compound & symmetry & case & functional & remark & result & experiment \\
\hline
plattnerite (PbO$_{2}$) & - & - & SevenNet-l3i5 (machine-learned potential) & - & average volume per atom 15 Å^3/atom & volume = 13.88 Å³/atom (diffraction) \\
Sc2InN3 & I4/mmm & - & revPBE & - & calculated minimum direct band gap 0.613 eV & - \\
ReSSe & - & ultrathin sheet & PBE & without LO-TO splitting & top zone-centre optical mode 365 1/cm & - \\
cubic Na$_{3}$SbSe$_{4}$ & - & - & PBEsol & - & calculated bandgap energy 0.9 eV & - \\